Computed values

* ScLaO₃ (space group Cmcm): a learned potential, on a structure that the potential relaxed and DFT didn't volume of the MLFF-optimized structure without DFT optimization 13.06 Å3/atom, energy of formation ΔEf from a machine-learned interatomic potential at the geometry optimized with that potential rather than DFT -3.818 eV atom⁻¹, ML-potential decomposition energy (negative if stable, structure relaxed by the potential and not by DFT) 115 meV atom⁻¹; vs observed: ScLaO3 (Pnma): volume = 13.31 Å³/atom (diffraction)
* InTl₃Cl₄ (space group R3m): HSE06 calculated smallest direct gap 1.92 eV
* MnO₂ (space group Cmmm): r2SCAN+U (remark: the magnetic order is undecided) largest atom-resolved magnetic moment 2.73 μB, magnetisation μ0M 0.05 T, absolute spin polarisation at the Fermi level 100 %, magnetic energy difference ΔE = E_other − EFM (lowest-energy other order) -6 meV per magnetic atom; vs observed: MnO2 (rutile, P42/mnm): ordered moment = 2.34 μB (for Mn, neutron scattering)
* CoMnF6 (space group R-3): HSE06 magnetic moment per atom 0.75 μB/atom
* WScGdO₆ (space group Pna2₁): PBE0 calculated smallest direct gap 5.74 eV, density 7.22 g/cm3
* PdPbCs₂Br₆ (space group Fm-3m): r2SCAN+rVV10 heat of formation -1.27 eV atom⁻¹
* CaEuAuN (space group Cmcm): r2SCAN volume per atom 20.4 Å3/atom
* beta-Ni₂P₂O₇: r2SCAN+U largest atom-resolved magnetic moment 1.74 μB, magnetisation μ0M 0.00 T, magnetic energy difference ΔE = E_other − EFM (lowest-energy other order) -2 meV per magnetic atom